Calculated properties

Rh3GdB2 [P6/mmm, no. 191] | r2SCAN | shear modulus 68.6 GPa | Young's modulus 186 GPa | Poisson ratio 0.36 | density 10.3 g/cm³ | hydrostatic bulk modulus 214 GPa | universal anisotropy index 8.3
Ga4NiGd [Cmcm, no. 63] | r2SCAN | shear modulus 53.2 GPa | Young's modulus 135 GPa | Poisson ratio 0.27 | density 8.06 g/cm³ | hydrostatic bulk modulus 95.3 GPa | universal anisotropy index 0.24
Au4AgPt [Cmmm, no. 65] | r2SCAN | shear modulus 28.7 GPa | Young's modulus 81.3 GPa | Poisson ratio 0.41 | density 17.7 g/cm³ | hydrostatic bulk modulus 159 GPa | universal anisotropy index 1.5
Ti4ZrTe8 [R-3m, no. 166] | r2SCAN+rVV10 | shear modulus 33.1 GPa | Young's modulus 80.9 GPa | Poisson ratio 0.22 | density 6.16 g/cm³ | hydrostatic bulk modulus 48.5 GPa | universal anisotropy index 0.49
NiZrHfP [P21/m, no. 11] | r2SCAN | shear modulus 99.7 GPa | Young's modulus 250 GPa | Poisson ratio 0.25 | density 9.10 g/cm³ | hydrostatic bulk modulus 169 GPa | universal anisotropy index 0.20
Pd5P2 [C2/c, no. 15] | r2SCAN | shear modulus 32.2 GPa | Young's modulus 90.4 GPa | Poisson ratio 0.40 | density 9.46 g/cm³ | hydrostatic bulk modulus 153 GPa | universal anisotropy index 2.9
Bi3Ir [Im-3, no. 204] | r2SCAN+rVV10 | shear modulus 47.9 GPa | Young's modulus 122 GPa | Poisson ratio 0.27 | density 12 g/cm³ | hydrostatic bulk modulus 89.6 GPa | universal anisotropy index 0.26
V2MnRu3 [P4/mmm] | r2SCAN | shear modulus 111 GPa | Young's modulus 286 GPa | Poisson ratio 0.29 | density 9.35 g/cm³ | hydrostatic bulk modulus 221 GPa | universal anisotropy index 0.09
C5H6ClN3O2 [P-1, no. 2] | r2SCAN+rVV10 | shear modulus 7.9 GPa | Young's modulus 20.3 GPa | Poisson ratio 0.28 | density 1.74 g/cm³ | hydrostatic bulk modulus 14.7 GPa | universal anisotropy index 3.9
Ru4MnNb3 [Pmmm, no. 47] | r2SCAN | shear modulus 88.3 GPa | Young's modulus 235 GPa | Poisson ratio 0.33 | density 9.98 g/cm³ | hydrostatic bulk modulus 232 GPa | universal anisotropy index 0.17
InZnMg2Ba [I4mm, no. 107] | r2SCAN | shear modulus 18.9 GPa | Young's modulus 48.1 GPa | Poisson ratio 0.27 | density 4.34 g/cm³ | hydrostatic bulk modulus 35.4 GPa | universal anisotropy index 0.76
Sc2InIrO8 [Cmmm] | r2SCAN | shear modulus 68.3 GPa | Young's modulus 182 GPa | Poisson ratio 0.33 | density 6.02 g/cm³ | hydrostatic bulk modulus 175 GPa | universal anisotropy index 2.4
Ba2PN3 [P-1, no. 2] | r2SCAN | shear modulus 33.1 GPa | Young's modulus 87.3 GPa | Poisson ratio 0.32 | density 5.58 g/cm³ | hydrostatic bulk modulus 79.4 GPa | universal anisotropy index 2.0
Cu2(OH)3Cl [Pnma] | r2SCAN | shear modulus 24.4 GPa | Young's modulus 65.9 GPa | Poisson ratio 0.35 | density 3.77 g/cm³ | hydrostatic bulk modulus 71.8 GPa | universal anisotropy index 1.3 [lab value: density 3.76 g/cm³ (atacamite)]
Au2SrP4 [Fddd, no. 70] | r2SCAN | shear modulus 14.8 GPa | Young's modulus 40.3 GPa | Poisson ratio 0.36 | density 6.44 g/cm³ | hydrostatic bulk modulus 40.5 GPa | universal anisotropy index 5.4
RhY2SrO6 [P21/c, no. 14] | r2SCAN | shear modulus 56.3 GPa | Young's modulus 146 GPa | Poisson ratio 0.30 | density 5.65 g/cm³ | hydrostatic bulk modulus 113 GPa | universal anisotropy index 0.60
KEuPSe4 [P21/m] | r2SCAN+rVV10 | shear modulus 9.3 GPa | Young's modulus 24.3 GPa | Poisson ratio 0.31 | density 4.49 g/cm³ | hydrostatic bulk modulus 20.8 GPa | universal anisotropy index 3.6
Ir3MgSi7 [R-3c, no. 167] | r2SCAN | shear modulus 89.3 GPa | Young's modulus 231 GPa | Poisson ratio 0.29 | density 8.14 g/cm³ | hydrostatic bulk modulus 183 GPa | universal anisotropy index 0.08
tin(II) thiocyanate (Sn(SCN)2) [P-1, no. 2] | r2SCAN+rVV10 | shear modulus 8.4 GPa | Young's modulus 21.5 GPa | Poisson ratio 0.28 | density 2.86 g/cm³ | hydrostatic bulk modulus 14.0 GPa | universal anisotropy index 3.4
iron(II) titanate (FeTiO3) [Cc, no. 9] | r2SCAN+U | shear modulus 72.7 GPa | Young's modulus 192 GPa | Poisson ratio 0.32 | density 4.79 g/cm³ | hydrostatic bulk modulus 177 GPa | universal anisotropy index 0.30 [lab value: FeTiO3 (ilmenite, R-3): density 4.7 g/cm³, bulk modulus 177 GPa (single crystal, isothermal, K' assumed 4, diamond anvil cell XRD)]
MgV4O20P4 [P-1, no. 2] | r2SCAN+U | shear modulus 70.4 GPa | Young's modulus 173 GPa | Poisson ratio 0.23 | density 3.40 g/cm³ | hydrostatic bulk modulus 102 GPa | universal anisotropy index 0.38
LaSc5Ru6 [Immm] | r2SCAN | shear modulus 60.1 GPa | Young's modulus 158 GPa | Poisson ratio 0.31 | density 7.88 g/cm³ | hydrostatic bulk modulus 140 GPa | universal anisotropy index 0.61
Ga2ZnSeS3 [P1, no. 1] | r2SCAN | shear modulus 30.7 GPa | Young's modulus 76.3 GPa | Poisson ratio 0.24 | density 4.14 g/cm³ | hydrostatic bulk modulus 49.4 GPa | universal anisotropy index 0.93
YbO [Fm-3m] | r2SCAN | shear modulus 95.5 GPa | Young's modulus 231 GPa | Poisson ratio 0.21 | density 11.6 g/cm³ | hydrostatic bulk modulus 132 GPa | universal anisotropy index 0.20 [lab value: bulk modulus 130 GPa (give or take 10, by x-ray diffraction under pressure)]
C10H24BrN2NaO5 [C2] | r2SCAN+rVV10 | shear modulus 6.8 GPa | Young's modulus 18.3 GPa | Poisson ratio 0.34 | density 1.64 g/cm³ | hydrostatic bulk modulus 19.4 GPa | universal anisotropy index 0.42
C4H10I3NOPb [P212121, no. 19] | r2SCAN+rVV10 | shear modulus 5.0 GPa | Young's modulus 13.3 GPa | Poisson ratio 0.32 | density 3.87 g/cm³ | hydrostatic bulk modulus 12.3 GPa | universal anisotropy index 2.6
Al2Ni4Y2Ca [C2/m, no. 12] | r2SCAN | shear modulus 34.7 GPa | Young's modulus 92.2 GPa | Poisson ratio 0.33 | density 5.12 g/cm³ | hydrostatic bulk modulus 89.5 GPa | universal anisotropy index 0.83
MnWZr [Imma, no. 74] | r2SCAN | shear modulus 79.2 GPa | Young's modulus 206 GPa | Poisson ratio 0.30 | density 10.8 g/cm³ | hydrostatic bulk modulus 168 GPa | universal anisotropy index 0.23
Ir2ErSi2 [I4/mmm, no. 139] | r2SCAN | shear modulus 114 GPa | Young's modulus 287 GPa | Poisson ratio 0.25 | density 12.5 g/cm³ | hydrostatic bulk modulus 194 GPa | universal anisotropy index 0.16
Sr2Pt4AgSi3 [P-4m2] | r2SCAN | shear modulus 24.1 GPa | Young's modulus 68.0 GPa | Poisson ratio 0.41 | density 9.97 g/cm³ | hydrostatic bulk modulus 122 GPa | universal anisotropy index 0.67
Ca2Pt4Zn3 [Cmce] | r2SCAN | shear modulus 40.9 GPa | Young's modulus 110 GPa | Poisson ratio 0.35 | density 11.1 g/cm³ | hydrostatic bulk modulus 120 GPa | universal anisotropy index 0.72
Sn2Sc2Y2O [I4/mmm, no. 139] | r2SCAN | shear modulus 47.3 GPa | Young's modulus 120 GPa | Poisson ratio 0.27 | density 5.58 g/cm³ | hydrostatic bulk modulus 85.5 GPa | universal anisotropy index 0.50